r²SCAN predicts that Ba8Zn3HgO12 (barium zinc mercury oxide) (space group No. 1) has a volume per atom of 17.9 Å³/atom.

GGA-PBEsol predicts that C3 Ge1 Si1 Sn1 (space group No. 1) has a volume per atom of 12.8 Å³/atom.

HISS gives ScPd6Pb2 (space group P-62m) a volume per atom of 17.5 Å³/atom.

MACE-MPA-0 (machine-learned potential) predicts that N1 P3 Ru2 (space group No. 6) has a volume per atom of 13.3 Å³/atom.

MACE-MPA-0 (machine-learned potential) predicts that intermetallic Co4FePtNi12 (space group No. 2) has a volume per atom of 11.3 Å³/atom.

r2SCAN+rVV10 gives Li6AgPdGa4Al6 (space group P-62m) a volume per atom of 15.5 Å³/atom.

Experimentally, Mo4AlS8 (F-43m) has a volume of 17.65 Å³/atom (diffraction). r²SCAN gives Mo4AlS8 (molybdenum aluminum sulfide) (space group No. 119) a volume per atom of 18.0 Å³/atom.

N12 predicts that Fe1 K1 O4 Rb1 Tl1 (space group No. 82) (remark: not the ground state) has a volume per atom of 18.3 Å³/atom.

PET-MAD-S 1.6 (machine-learned potential) gives intermetallic MgSc3Ru2 (space group No. 123) a volume per atom of 18.9 Å³/atom.

PET-OMAD-S (machine-learned potential) gives Ga8 Ir1 La4 Mg2 Rh5 (space group No. 42) (remark: doubtful: it relaxed to a cell whose proportions differ from the given one's by over 8%) a volume per atom of 19.0 Å³/atom.

PET-OMat-S (machine-learned potential) gives NbW2Si6 (niobium tungsten silicide) (space group No. 139) a volume per atom of 14.0 Å³/atom.

MACE-MPA-0 (machine-learned potential) gives intermetallic LaNi2In (space group No. 166) a volume per atom of 20.6 Å³/atom.

GGA-PBEsol gives RbMgCrBr6 (space group P312) a volume per atom of 32.7 Å³/atom.

GGA-PBEsol predicts that Ga5Ge (gallium germanide) (space group No. 65) has a volume per atom of 17.9 Å³/atom.

r²SCAN gives Au6AgIn2 (space group P42/mnm) a volume per atom of 18.2 Å³/atom.

GGA-PBEsol gives intermetallic Cu5NiAl6 (space group No. 10) a volume per atom of 12.7 Å³/atom.

HSE predicts that Zn3BeS2Te2 (space group Pm) has a volume per atom of 22.7 Å³/atom.

GGA-PBEsol gives Co11NiZn4C2 (space group I4mm) a volume per atom of 10.4 Å³/atom.

GGA-PBEsol gives intermetallic CuAg3 (space group No. 194) a volume per atom of 15.4 Å³/atom.

SevenNet-0+D3(BJ) (machine-learned potential) gives La2BiSbO8 (space group C2) a volume per atom of 14.5 Å³/atom.

r²SCAN predicts that As1 Ba4 Mg4 O2 P3 (space group No. 38) has a volume per atom of 22.7 Å³/atom.

PET-OMat-S (machine-learned potential) predicts that intermetallic Mg4La2NdAg4 (space group No. 71) has a volume per atom of 25.0 Å³/atom.

GGA-PBEsol predicts that intermetallic PtAuBi2 (space group No. 166) has a volume per atom of 23.9 Å³/atom.

r²SCAN predicts that intermetallic CoMg4 (space group No. 221) has a volume per atom of 21.8 Å³/atom.